formula & space group & case & method & theoretical energy gap [eV] & measured \\
\hline
vacancy-ordered double perovskite cesium hexachlorostannate & - & -1% biaxial strain in the (001) plane & HSE06@PBE & 3.97 & unstrained Cs2SnCl6 (vacancy-ordered double perovskite, Fm-3m): band gap 3.9 eV \\
ZB gallium arsenide & - & +2.4% uniaxial strain along [110], other dimensions held & DFT (PBE) & 0.14 & unstrained GaAs (sphalerite, F-43m): band gap 1.42 eV (298 K) \\
zinc-blende aluminum phosphide & No. 216 & at 4.5 GPa & PBE+D3 & 1.56 & AlP (cubic, F-43m) at ambient pressure: band gap 2.42 eV \\
ordered In$_{0.5}$Ga$_{0.5}$N & No. 156 & +1.2% biaxial strain in the (0001) plane & HSE06@PBE & 1.34 & In0.5Ga0.5N (alloy, wurtzite, P63mc): band gap 1.75 eV (film, 295 K, optical absorption) \\